Crystal & Symmetry & System & Functional & Remark & Result & expt. \\
\hline
ScAgV$_2$O$_6$ & #121 & - & GGA-PBE & - & electronic density of states near the Fermi level (within about 0.2 eV) 0.372 states/eV per atom; spin polarization P close to the Fermi level 95.19 %; highest spin magnetic moment among all atomic sites 0.996 Bohr magnetons & - \\
chalcopyrite AISe & #122 & biaxially strained by -1% in the (001) plane & PET-OMat-S (machine-learned potential) & - & average volume per atom 28.8 Å³/atom & unstrained AgInSe2 (I-42d): volume 27.00 Å³/atom (diffraction) \\
cubic titanium(IV) carbide & - & - & optB86b-vdW & without LO-TO splitting & ω$_{max}$(Γ) 526 cm^-1 & - \\
BAlAsSb & #160 & - & HSE06+D3(BJ) & - & computed lowest direct band-gap energy E$_{dir}$ 1.948 eV & - \\
SnPbZr$_2$O$_6$ & #123 & - & GGA-PBE & - & lowest q = 0 optical phonon frequency ν$_{opt}$ (minus sign if imaginary) -157.3 cm^-1; mean electronic dielectric constant ε$_∞$ 7.219; orientationally averaged refractive index in the long-wavelength limit 2.687; linear birefringence (e-ray index minus o-ray index) 0.002 & - \\
AlLa & Pm-3m & - & PET-OMat-S (machine-learned potential) & - & average volume per atom 27.5 Å³/atom & - \\
Ga3Al4NAs6 & R3m & - & PET-OMAD-S+D3(BJ) (machine-learned potential) & - & lowest q = 0 optical phonon frequency ν$_{opt}$ (minus sign if imaginary) 32.41 cm^-1 & - \\
GaInAsBi & R3m & on the lattice of GaInAsSb & PET-MAD-S 1.6 (machine-learned potential) & - & lowest q = 0 optical phonon frequency ν$_{opt}$ (minus sign if imaginary) 40.72 cm^-1 & - \\
zirconium(III) nitride (ZrN) & #216 & - & GGA-PBEsol & - & ρ 5.845 g/cm3; mean nearest-neighbor separation 2.133 Å; unit cell dimension a 4.927 Å; mean distance between the zirconium site and the 4 closest atoms 2.133 Å & ZrN (fcc, Fm-3m): density 7.09 g/cm³ \\
ordered GaSe$_{0.75}$S$_{0.25}$ & - & freestanding sheet & r²SCAN & - & mean nearest-neighbor separation 2.413 Å; vertical height h between the lowest and highest atoms 4.797 Å; unit cell dimension a 3.722 Å; unit-cell parameter b 6.446 Å; mean distance between the gallium site and the 4 closest atoms 2.433 Å & - \\
ordered Al$_{0.5}$In$_{0.5}$N & #12 & - & GGA-PBE & - & computed lowest direct band-gap energy E$_{dir}$ 1.419 eV & Al0.5In0.5N (alloy, wurtzite, P63mc): optical gap 2.56 eV (film, sputtered on sapphire, degenerate n-type 10^20-10^21 cm-3, Burstein-Moss shifted) \\
Ti$_2$CoAl & #123 & - & PET-OMat-S (machine-learned potential) & - & ΔE$_f$ -0.35 eV/atom & - \\